Task: estimate the DFT-PBE result for 2H-SiGe (under uniaxial strain of -1.5% in the [11-20] direction).
Answer: mean transverse strain ε_trans 0.253 %

Task: estimate the SevenNet-0 (machine-learned potential) result for orthorhombic GeZrO4 (space group #65).
Answer: ΔE_f -2.43 eV atom⁻¹

Task: estimate the rVV10 result for trigonal WSnSe4 (space group #156).
Answer: ΔE_f -0.16 eV atom⁻¹

Q: What does DFT-PBEsol give for CoPdSi2 (space group P4mm)?
A: The mean magnitude of the group velocity on the Fermi surface is 3.570 10⁵ m/s.

Q: What does PW91+U give for monoclinic CdCu3O4 (space group #6) (P = 15 GPa)?
A: The DOS at the Fermi level is 0.831 states/eV per atom.

Q: What does DFT (LDA) give for LaYO3 (space group P3m1)?
A: The cell length a is 3.757 Å, the c-axis length is 5.829 Å, the volumetric mass density is 6.426 g/cc and the mean nearest-neighbour distance is 2.291 Å.

Task: estimate the MACE-MPA-0 (machine-learned potential) result for LiBiTi2O6 (space group P4/mmm).
Answer: lowest ω_opt(Γ) (< 0 if imaginary) -250.1 cm⁻¹

Q: What does SevenNet-l3i5 (machine-learned potential) give for cubic KLiNbCl6 (space group #216)?
A: The lowest ω_opt(Γ) (< 0 if imaginary) is -188.0 cm⁻¹.

Task: estimate the mBJ result for CuInSn2P4 (space group I-4) (+3.6% shear strain between [100] and [001]).
Answer: calculated bandgap 0.68 eV

Task: estimate the PBE+D3(BJ) result for 2H-WSe2 (-2.25% (0001) biaxial strain).
Answer: strain energy per atom 15.61 meV atom⁻¹ and average in-plane normal stress (+ tensile, − compressive) -5.745 GPa

Task: estimate the DFT-PBEsol result for rock-salt YBi.
Answer: volumetric mass density 8.159 g/cc, mean nearest-neighbour distance 3.118 Å, cell length a 6.236 Å and mean Y-site bond distance (CN = 6) 3.118 Å
In the lab, it shows a = 6.256 Å (NaCl type).

Task: estimate the revPBE result for WMoS6 (space group P4/mmm).
Answer: calculated bandgap 0.00 eV

Task: estimate the PET-MAD-S 1.6 (machine-learned potential) result for rhombohedral ScTiH4 (space group #166).
Answer: bulk modulus B_0 108 GPa

Q: What does DFT-PBE give for hexagonal Rh (space group #194)?
A: The cell length a is 2.709 Å, the c-axis length is 8.847 Å, the volumetric mass density is 12.15 g/cc and the mean nearest-neighbour distance is 2.709 Å.
In experiments on Rh (fcc, Fm-3m), the density is 12.4 g/cm³ (298 K).

Task: estimate the HSE06@PBE result for a freestanding sheet of CaZnCl4 (both in-plane lattice constants changed by +3%).
Answer: ionization potential (IP) 8.86 eV

Q: What does DFT-PBE give for tetragonal KHg4As3 (space group #123) (remark: doubtful)?
A: The cell length a is 5.263 Å and the c-axis length is 7.812 Å.

Q: What does DFT-PBEsol give for orthorhombic TiCr2Ge6 (space group #21) (-3% (001) biaxial strain)?
A: The magnetic moment is 0.22 Bohr magnetons per atom.

Q: What does DFT-PBEsol give for cubic PbRuO3 (space group #221)?
A: The bulk modulus B_0 is 192 GPa.
As measured, PbRuO3 (orthorhombic perovskite Pbnm, Pnma) has a bulk modulus of 189.8 GPa (powder, 300 K, synchrotron XRD in diamond anvil cell).

Task: estimate the MACE-MPA-0 (machine-learned potential) result for monoclinic SrSeS (space group #9).
Answer: volume 28.2 A^3/atom

Task: estimate the rVV10 result for hexagonal BN (space group #187).
Answer: G_VRH 92.97 GPa, E_VRH 227.2 GPa, relative total energy (R3m phase taken as zero) 0.03 meV atom⁻¹ and ν (Hill average) 0.222
Measurements on BN (cubic, F-43m) find a shear modulus of 409 GPa and a Poisson's ratio of 0.15. Measurements on BN (hexagonal, P63/mmc) find a Young's modulus of 85.22 GPa (ceramic, 297 K, hot-pressed, 97% BN, parallel to molding pressure).

Task: estimate the DFT (r2SCAN) result for orthorhombic Ga2B3P5 (space group #44) (under uniaxial strain of -1.2% in the [001] direction).
Answer: calculated min. direct gap 0.888 eV

Q: What does DFT-PBEsol give for PtNi4Zn5 (space group C2/m) (+1.5% uniaxial strain along [100])?
A: The strain energy per atom is 1.008 meV atom⁻¹ and the uniaxial stress (tension positive) is 1.790 GPa.

Q: What does PET-OMAD-S (machine-learned potential) give for tetragonal NaMgBi (space group #129)?
A: The C44 is 10.85 GPa, the ν (Hill average) is 0.261, the longitudinal sound velocity v_l (polycrystalline) is 2.922 km s⁻¹, the v_t (polycrystal) is 1.662 km s⁻¹ and the Debye temperature Θ_D from the average sound velocity is 179.9 K.

Task: estimate the DFT-PBEsol result for tetragonal BaMn2SnO6 (space group #123).
Answer: magnetic moment 0.60 Bohr magnetons per atom

Task: estimate the DFT-PBE result for BaPbZr2O6 (space group P4/mmm).
Answer: ΔE_f -2.86 eV atom⁻¹

Q: What does DFT-PBEsol give for Ta2MoCo9 (space group R3m) (-0.8% biaxial strain in the (0001) plane)?
A: The (0001) out-of-plane strain is 0.497 %.

Q: What does rigid-ion Morse (force field) give for tetragonal BaTiO3 (space group P4mm) (+2.4% uniaxial strain along [001]) (remark: doubtful)?
A: The volume is 12.9 A^3/atom.
In experiments on unstrained BaTiO3 (P4mm), the volume is 12.86 Å³/atom (diffraction).

Q: What does HSE06@PBE give for a freestanding sheet of HfSn3S8 (both in-plane lattice constants changed by +1%)?
A: The calculated min. direct gap is 1.881 eV.

Task: estimate the PET-MAD-S 1.6 (machine-learned potential) result for monoclinic AgInCuSn (space group #6) (+1.2% (001) biaxial strain).
Answer: volume 20.2 A^3/atom

Task: estimate the MACE-MPA-0+D3(BJ) (machine-learned potential) result for monoclinic In2Ga3AlN6 (space group #8).
Answer: bulk modulus B_0 153 GPa

Task: estimate the DFT (LDA) result for trigonal TiHf3Se4Te4 (space group #156).
Answer: calculated bandgap 0.00 eV

Q: What does DFT-PBEsol give for LuInGa2O6 (space group P-3m1) (on the lattice of ScInGa2O6)?
A: The mean nearest-neighbour distance is 1.971 Å and the mean Lu-site bond distance (CN = 6) is 2.184 Å.